First-principles data

Crystal; Symmetry; System; Theory; Remark; Result; expt.
O4TiV; I-4m2, tetragonal; -; optB88-vdW; -; "average DOS within approximately ±0.2 eV of the Fermi level 0.542 states/eV per atom; spin polarization P close to the Fermi level 95.41 %; maximum local spin moment 0.958 Bohr magnetons"; -
Hf2NbSi4Ti; Pmmm, orthorhombic; -; GGA-PBE; -; average DOS within approximately ±0.2 eV of the Fermi level 0.572 states/eV per atom; -
MoS2; -; ultrathin sheet, +1.6% uniaxial strain in its plane, at right angles to a shortest lattice vector, other dimensions held; GGA-PBE; -; ionisation energy 5.9 eV; -
MgO2Sn; P21/m, monoclinic; +1% uniaxial strain along [010], other dimensions held; revPBE+D3(BJ); -; theoretical smallest direct gap 2.328 eV; -
AgI2Rb; P-3m1, trigonal; -; GGA-PBE; -; m_e* 0.26 m_e; -
W3Mo; P2/m; +3% shear strain between [001] and [010]; GGA-PBEsol; -; "mean nearest-neighbour distance 2.695 Å; shortest Mo–neighbor distance in the first coordination shell 2.693 Å; d_max from Mo to its first coordination shell 2.765 Å"; -
hexagonal BN; -; -; HSE06@PBE; -; theoretical smallest direct gap 4.810 eV; BN (hexagonal (layered), P63/mmc): smallest direct gap 6.42 eV (film, 300 K, photocurrent excitation spectroscopy)
MoS3Ti; P21/m, monoclinic; -; r2SCAN meta-GGA; -; "lattice parameter a 6.137 Å; cell length b 3.286 Å; lattice parameter c 8.738 Å; density 4.696 g/cm^3; mean nearest-neighbour distance 2.393 Å; lattice angle β of the conventional cell 105.6 degrees"; -
BiSb3Se2Te4; Imm2, orthorhombic; -; PET-MAD-S 1.6 (machine-learned potential); -; ΔE_f 0.0 eV per atom; -
ordered KTa0.5Nb0.5O3; P4mm, tetragonal; +2% biaxial strain in the (001) plane, other dimensions held; GW (G₀W₀@PBE); -; theoretical energy gap 2.5 eV; unstrained KTa0.5Nb0.5O3 (alloy): band gap 3.6 eV
AlBi2O6Sc; P4/mmm, tetragonal; -; r2SCAN meta-GGA; doubtful; orientationally averaged effective hole mass (harmonic average) 1.434 m_e; -
CGe; P3m1, trigonal; -1.5% biaxial strain in the (0001) plane; MACE-MPA-0 (machine-learned potential); -; average volume per atom 12 Å³ per atom; -
MnFePt6; P4/mmm; +1% uniaxial strain along [110]; PET-OMat-S (machine-learned potential); -; "elastic strain energy 0.923 meV atom⁻¹; stress along the uniaxial loading direction (positive for tension) 1.934 GPa"; -
GaO3Sc; Pnma, orthorhombic; +1.5% uniaxial strain along [001]; r2SCANh; -; theoretical smallest direct gap 5.563 eV; -
Y2O3; R-3c; -0.8% biaxial strain in the (11-20) plane; GGA-PBE; -; m_e* 0.51 m_e; -
Ba2SnPbO6; P4/mmm; -; MACE-MPA-0 (machine-learned potential); -; "isotropic shear modulus μ (Hill approximation) 64.95 GPa; E_Hill 163.4 GPa; second-order elastic constant C11 212.9 GPa; second-order elastic constant C12 66.14 GPa; second-order elastic constant C13 61.28 GPa; second-order elastic constant C33 211.1 GPa"; -
ordered W0.5Mo0.5Se1.75Te0.25; Pm, monoclinic; -2% biaxial strain in the (001) plane; PBE0@PBE; -; theoretical smallest direct gap 1.962 eV; -
CsF6HfRb; P3m1, trigonal; +3% uniaxial strain along [11-20]; GGA-PBE; -; average strain perpendicular to the loading direction -0.871 %; -
Ge2Se3Sn; Cm, monoclinic; -; PET-OMAD-S (machine-learned potential); -; average volume per atom 24 Å³ per atom; -
Se; P3121, trigonal; +1.2% biaxial strain in the (0001) plane; PBE+D3(BJ); -; "elastic strain energy 0.137 meV atom⁻¹; average in-plane normal stress (+ tensile, − compressive) 0.374 GPa"; -
ordered Mg0.5Zn0.5O; R-3m, rhombohedral; -1.6% biaxial strain in the (0001) plane; GGA-PBE; -; relative change in the (0001) interplanar spacing 0.926 %; -
Rb2MnF4; I4/mmm; +1.5% biaxial strain in the (001) plane; GGA-PBEsol; -; relative change in the (001) interplanar spacing -1.119 %; -
HfSe2SnTe2; C2, monoclinic; +1.5% uniaxial strain along [100], other dimensions held; r2SCAN meta-GGA; doubtful; orientationally averaged effective hole mass (harmonic average) 0.731 m_e; -
GaHf4N3; P63/mmc, hexagonal; -; rVV10; -; average DOS within approximately ±0.4 eV of the Fermi level 0.230 states/eV per atom; -